First-principles data

According to r2SCANh, La2MoO6 (space group #142) has a calculated bandgap of 3.90 eV. Experiment gives it an optical gap of 3.65 eV (at an unstated temperature, by reflection spectroscopy, on a powder).